Task: estimate the PET-OMat-S (machine-learned potential) result for Pd3Au [I4/mmm].
Answer: V/N 15.9 Å^3/atom

Task: estimate the GGA-PBEsol result for tetragonal YAg2 [I4/mmm].
Answer: average DOS within approximately ±0.2 eV of the Fermi level 0.403 states/eV per atom, average vF 5.816 10⁵ m/s, unscreened plasma energy averaged over polarisation directions 4.574 eV, ab-plane unscreened plasma frequency 4.771 eV, Drude plasma energy ħω_p along the c axis 4.153 eV and directionally averaged resistivity–mean free path product 15.81 10⁻¹⁶ Ω m²

Task: estimate the HSE06@PBE result for orthorhombic Pb2ZrSnO6 [Pmm2] (under uniaxial strain of +1.5% in the [100] direction, other dimensions fixed) (remark: doubtful: the k-points may have missed a band edge, or a crossing of bands).
Answer: computed energy band gap 3.88 eV

Task: estimate the Stillinger-Weber (force field) result for Hg5Se4Te [I-4m2].
Answer: C44 21.39 GPa, VRH Poisson's ratio 0.342, vL (polycrystal) 2.955 km s⁻¹, transverse elastic wave velocity in the polycrystal 1.447 km s⁻¹ and elastic-constant Debye temperature TD 157.1 K

Task: estimate the PET-MAD-S 1.6 (machine-learned potential) result for tetragonal Li4AgI5 [I4/mmm].
Answer: V/N 27.3 Å^3/atom

As measured, unstrained FeCr2S4 (Fd-3m) has an ordered moment of 4.2 μB (powder, for Fe, neutron diffraction).
Q: What does DFT-LDA give for FeCr2S4 [Fd-3m] (+2.4% uniaxial strain along [110])?
A: The average DOS within approximately ±0.4 eV of the Fermi level is 0.649 states/eV per atom, the spin polarisation of the electronic states near the Fermi level is 68.68 % and the maximum site-projected spin moment is 2.624 μB.

Task: estimate the GGA-PBE result for orthorhombic GeHfCSn [Pmm2].
Answer: formation enthalpy 0.34 eV/atom

Task: estimate the rev-vdW-DF2 result for trigonal SnMoS3Se [P3m1].
Answer: cell parameter a 3.518 Å, lattice parameter c 11.83 Å, density ρ 5.104 g/cm3 and mean nearest-neighbour distance 2.531 Å